LDA gives cubic Y$_{3}$Tl (space group Pm$\bar{3}$m) a density of states within about 0.2 eV of the Fermi energy of 1.349 states/eV per atom and a mean Fermi velocity ⟨v$_{F}$⟩ of 2.551 10⁵ m/s.

MACE-MPA-0 (machine-learned potential) gives Sr2Bi2O2Se3 (space group C2/m) (-1.5% biaxial strain in the (001) plane) a volume of 25.0 Å³/atom. When unstrained Sr2Bi2O2Se3 (P21/c) is measured, the volume is 24.33 Å³/atom (295 K, diffraction).

PET-OMat-S (machine-learned potential) predicts that Pb2Sn2HgS5 (space group Cm) has a bulk modulus B$_{0}$ of 33 GPa.

HSE06 predicts that tetragonal MgHg$_{2}$Be$_{2}$S$_{5}$ (space group I$\bar{4}$m2) has a volumetric mass density of 4.985 g/cc, an average nearest-neighbor distance of 2.316 Å, a unit-cell parameter a of 3.770 Å, a c-axis length of 28.31 Å and a first-shell ⟨d⟩ at the S site of 2.325 Å.